{"formula": "Mn2PBr", "sg": "P3m1", "xc": "HSE06", "highest spin moment of any atom [μ_B]": 4.037}
{"formula": "TiVO3", "sg": "R-3", "xc": "RPBE", "remark": "not the ground state", "highest spin moment of any atom [μ_B]": 1.283}
{"formula": "Sr2MnTl2O6", "sg": "I4/mmm", "xc": "PBE+U", "highest spin moment of any atom [μ_B]": 3.830}
{"formula": "nickel phosphorus trisulfide", "sg": "C2/m", "measured": "ordered moment = 1.05 μB (monoclinic layered honeycomb, for Ni, quoted from earlier experiment)", "xc": "PBE+D3(BJ)", "highest spin moment of any atom [μ_B]": 1.079}
{"formula": "ZnCr2Se4", "sg": "Fd-3m", "measured": "ordered moment = 3 μB (for Cr, 4.2 K)", "xc": "PBE", "highest spin moment of any atom [μ_B]": 2.848}
{"formula": "Na4RhO4", "sg": "I4/m", "xc": "PBE", "highest spin moment of any atom [μ_B]": 1.577}
{"formula": "CdNi2O4", "sg": "Fd-3m", "case": "on the lattice of ZnNi2O4", "xc": "PBEsol", "highest spin moment of any atom [μ_B]": 0.706}
{"formula": "TiVO4", "sg": "Pmn21", "case": "on the lattice of TiMnO4", "xc": "HSE06", "highest spin moment of any atom [μ_B]": 0.800}
{"formula": "MnPS3", "sg": "C2/m", "case": "-3% uniaxial strain along [100]", "measured": "unstrained MnPS3 (monoclinic layered, antiferromagnetic, C2/m): ordered moment = 4.43 μB (for Mn, neutron powder diffraction)", "xc": "rev-vdW-DF2", "highest spin moment of any atom [μ_B]": 4.131, "total energy per atom referenced to zero strain [meV/atom]": 5.286, "axial stress under uniaxial loading (tensile positive) [GPa]": -2.784}
{"formula": "4H-BaSrMn2O6", "xc": "PBE+U", "highest spin moment of any atom [μ_B]": 3.020}
{"formula": "Cs2LiFeF6", "sg": "P-3m1", "xc": "HSEsol", "highest spin moment of any atom [μ_B]": 4.313}
{"formula": "Cs2MnVF8", "sg": "P2/c", "xc": "r2SCAN", "highest spin moment of any atom [μ_B]": 3.850}
{"formula": "Rb2KCrF6", "sg": "Fm-3m", "xc": "PBE", "highest spin moment of any atom [μ_B]": 2.736}
{"formula": "In2Ni2Ga2O9", "sg": "Pbam", "xc": "PBE+U", "highest spin moment of any atom [μ_B]": 1.510}
{"formula": "LaBi2FeO6", "sg": "R3", "case": "at 5 GPa", "xc": "PBE0", "highest spin moment of any atom [μ_B]": 4.186}
{"formula": "hexagonal gadolinium oxide", "sg": "P-3m1", "case": "-4.5% uniaxial strain along [1-100], other dimensions held", "xc": "r2SCAN", "highest spin moment of any atom [μ_B]": 6.815, "total energy per atom referenced to zero strain [meV/atom]": 23.97, "axial stress under uniaxial loading (tensile positive) [GPa]": -12.44}
{"formula": "Cu7NiO8", "sg": "R-3m", "xc": "PBE+U", "highest spin moment of any atom [μ_B]": 1.740}
{"formula": "trirutile cobalt tantalate", "case": "-0.75% uniaxial strain along [100]", "xc": "PBEsol", "highest spin moment of any atom [μ_B]": 2.547, "total energy per atom referenced to zero strain [meV/atom]": 0.284, "axial stress under uniaxial loading (tensile positive) [GPa]": -0.923}
{"formula": "MnNiW2O8", "sg": "C2/m", "xc": "r2SCAN", "highest spin moment of any atom [μ_B]": 4.520}
{"formula": "RbK3VO4", "sg": "P-1", "xc": "PBE+U", "highest spin moment of any atom [μ_B]": 0.960}
{"formula": "NbTiV2O8", "sg": "Imm2", "xc": "HSE06", "highest spin moment of any atom [μ_B]": 1.306}
{"formula": "rutile cobalt(II) fluoride", "case": "-3% biaxial strain in the (001) plane", "measured": "unstrained CoF2 (rutile, P42/mnm): ordered moment = 2.57 μB (powder, for Co, neutron diffraction)", "xc": "PBE+U", "highest spin moment of any atom [μ_B]": 2.681}
{"formula": "ilmenite-type manganese titanate", "measured": "ordered moment = 4.55 μB (I, for Mn, neutron diffraction)", "xc": "r²SCAN+rVV10", "highest spin moment of any atom [μ_B]": 4.433}
{"formula": "spinel CdCr2S4", "sg": "Fd-3m", "measured": "ordered moment = 3 μB (normal cubic spinel, single crystal, for Cr, 2 K, SQUID magnetometry)", "xc": "HSE06", "highest spin moment of any atom [μ_B]": 2.877}